Simulation summary

[DFT-PBE] NbCoSi in Pnma: lattice constant a = 6.253 angstrom, lattice constant b = 3.658 angstrom, c-axis length = 7.072 angstrom
[DFT-PBEsol] YSc6InN8 in C2/m, (001)-plane biaxial strain: +1.5%: lattice constant a = 10.34 angstrom, lattice constant b = 4.631 angstrom, c-axis length = 9.022 angstrom, mass per unit volume = 5.045 g cm⁻³, avg. NN distance rNN = 2.233 angstrom, shortest Y–X distance (X in the first shell) = 2.279 angstrom
[DFT-PBE] Mn3SnN in R-3m, (0001)-plane biaxial strain: +0.5%: lattice constant a = 5.591 angstrom, c-axis length = 7.063 angstrom, mass per unit volume = 7.751 g cm⁻³, avg. NN distance rNN = 2.157 angstrom, shortest Sn–X distance (X in the first shell) = 2.796 angstrom, longest center-to-vertex distance in the Sn coordination polyhedron = 2.854 angstrom
[rev-vdW-DF2] MoReTe4 in C2/m, +2.4% uniaxial strain parallel to [010]: lattice constant a = 28.97 angstrom, lattice constant b = 3.500 angstrom, c-axis length = 6.140 angstrom, mass per unit volume = 8.626 g cm⁻³, avg. NN distance rNN = 2.702 angstrom, shortest Re–X distance (X in the first shell) = 2.664 angstrom
[DFT-PBEsol] ordered Ta0.5Nb0.5P in Cm, (010)-plane biaxial strain: +0.8%: lattice constant a = 11.87 angstrom, lattice constant b = 3.289 angstrom, c-axis length = 10.04 angstrom, mass per unit volume = 8.896 g cm⁻³, avg. NN distance rNN = 2.523 angstrom, shortest Ta–X distance (X in the first shell) = 2.519 angstrom
[DFT-PBEsol] orthorhombic NiGe in Pnma, +3% biaxial strain in the (001) plane: lattice constant a = 5.480 angstrom, lattice constant b = 3.542 angstrom, c-axis length = 5.534 angstrom, mass per unit volume = 8.120 g cm⁻³, avg. NN distance rNN = 2.344 angstrom, shortest Ni–X distance (X in the first shell) = 2.344 angstrom [expt.: NiGe (Pnma): a = 5.4, b = 3.45, c = 5.85 Å (powder, X-ray diffraction, on the paper's own axes)]
[DFT-PBEsol] hexagonal diamond Si in P63/mmc, (0001)-plane biaxial strain: -0.75%: lattice constant a = 3.797 angstrom, c-axis length = 6.344 angstrom, mass per unit volume = 2.355 g cm⁻³, avg. NN distance rNN = 2.337 angstrom, shortest Si–X distance (X in the first shell) = 2.337 angstrom, longest center-to-vertex distance in the Si coordination polyhedron = 2.363 angstrom [expt.: unstrained Si (Si(IV), hexagonal hP4, P63/mmc): a = 3.8, c = 6.28 Å (293 K, metastable phase); unstrained Si (α): density = 2.33 g/cm³ (298 K)]
[DFT-r2SCAN] Mg2HgZn3S6 in P3m1: lattice constant a = 3.923 angstrom, c-axis length = 19.42 angstrom, mass per unit volume = 4.091 g cm⁻³, avg. NN distance rNN = 2.378 angstrom
[PBE+U] La2TlCoO6 in P21/c: lattice constant a = 5.662 angstrom, lattice constant b = 6.003 angstrom, c-axis length = 9.903 angstrom, lattice parameter β (conventional cell) = 123.7 °
[DFT-PBE] Ag6TeSe5 in P3m1: lattice constant a = 4.433 angstrom, c-axis length = 19.00 angstrom, mass per unit volume = 6.007 g cm⁻³, avg. NN distance rNN = 2.567 angstrom, shortest Ag–X distance (X in the first shell) = 2.561 angstrom, longest center-to-vertex distance in the Ag coordination polyhedron = 2.755 angstrom
[PBE+U] VSO3F in P21/c: lattice constant a = 5.022 angstrom, lattice constant b = 5.366 angstrom, c-axis length = 12.12 angstrom, lattice parameter β (conventional cell) = 104.5 °
[PBE+D3(BJ)] WNb3S7Se in P3m1, at 3 GPa: lattice constant a = 3.245 angstrom, c-axis length = 23.37 angstrom, mass per unit volume = 5.970 g cm⁻³, avg. NN distance rNN = 2.447 angstrom, shortest S–X distance (X in the first shell) = 2.419 angstrom, longest center-to-vertex distance in the S coordination polyhedron = 2.449 angstrom
[DFT-PBE] NbAsO5 in P4/nmm, +1% uniaxial strain parallel to [110]: lattice constant a = 6.788 angstrom, c-axis length = 4.133 angstrom, mass per unit volume = 4.323 g cm⁻³, avg. NN distance rNN = 1.726 angstrom, shortest O–X distance (X in the first shell) = 1.705 angstrom, longest center-to-vertex distance in the O coordination polyhedron = 1.778 angstrom
[DFT-r2SCAN] Pd8In3Sn in P-6m2, external pressure of 8 GPa: lattice constant a = 4.473 angstrom, c-axis length = 11.06 angstrom, mass per unit volume = 11.39 g cm⁻³, avg. NN distance rNN = 2.643 angstrom, shortest Sn–X distance (X in the first shell) = 2.583 angstrom, longest center-to-vertex distance in the Sn coordination polyhedron = 2.929 angstrom
[DFT-PBE] Ga2AlAs3 in Cm, Cm order with 44% unlike pairs: lattice constant a = 21.09 angstrom, lattice constant b = 4.063 angstrom, c-axis length = 7.031 angstrom, mass per unit volume = 4.573 g cm⁻³, avg. NN distance rNN = 2.484 angstrom, lattice parameter β (conventional cell) = 109.4 °
[DFT-PBEsol] Cd3In in Immm, -0.8% uniaxial strain along [100]: lattice constant a = 2.902 angstrom, lattice constant b = 5.555 angstrom, c-axis length = 11.16 angstrom, mass per unit volume = 8.346 g cm⁻³, avg. NN distance rNN = 2.902 angstrom, shortest In–X distance (X in the first shell) = 2.902 angstrom
[DFT-PBE] Ge6SSe2Te3 in C2, (001)-plane biaxial strain: -0.5%: lattice constant a = 7.053 angstrom, lattice constant b = 12.88 angstrom, c-axis length = 7.120 angstrom, mass per unit volume = 5.523 g cm⁻³, avg. NN distance rNN = 2.669 angstrom, shortest Ge–X distance (X in the first shell) = 2.476 angstrom
[DFT-PBE] ordered NiSi0.75Ge0.25 in Pm, (010)-plane biaxial strain: -1.5%: lattice constant a = 5.171 angstrom, lattice constant b = 3.444 angstrom, c-axis length = 5.607 angstrom, mass per unit volume = 6.513 g cm⁻³, avg. NN distance rNN = 2.297 angstrom, shortest Si–X distance (X in the first shell) = 2.274 angstrom
[DFT-r2SCAN] SrSnO3 in Pm-3m, external pressure of 20 GPa: lattice constant a = 3.939 angstrom, mass per unit volume = 6.911 g cm⁻³, avg. NN distance rNN = 2.133 angstrom [expt.: SrSnO3 (perovskite, Pnma) at ambient pressure: density = 6.434 g/cm³ (from unit-cell volume)]
[DFT-PBE] RuPtCu2Al8 in C2, (001)-plane biaxial strain: +1%: lattice constant a = 8.020 angstrom, lattice constant b = 6.105 angstrom, c-axis length = 7.798 angstrom, mass per unit volume = 5.662 g cm⁻³, avg. NN distance rNN = 2.553 angstrom, shortest Cu–X distance (X in the first shell) = 2.514 angstrom
[DFT (LDA)] TiNbSi4 in F222: lattice constant a = 4.757 angstrom, lattice constant b = 8.211 angstrom, c-axis length = 8.543 angstrom, mass per unit volume = 5.038 g cm⁻³, avg. NN distance rNN = 2.524 angstrom
[DFT-PBE] V3MoRu2B in Fd-3m: lattice constant a = 11.46 angstrom
[DFT-PBEsol] ordered Ta0.5Nb0.5C in R-3m, +1% uniaxial strain parallel to [11-20]: lattice constant a = 3.147 angstrom, c-axis length = 15.36 angstrom, mass per unit volume = 11.20 g cm⁻³, avg. NN distance rNN = 2.216 angstrom, shortest Nb–X distance (X in the first shell) = 2.230 angstrom, longest center-to-vertex distance in the Nb coordination polyhedron = 2.240 angstrom
[PBE+U] Eu2Os5GaSi8 in I4/mmm: lattice constant a = 6.145 angstrom, c-axis length = 13.21 angstrom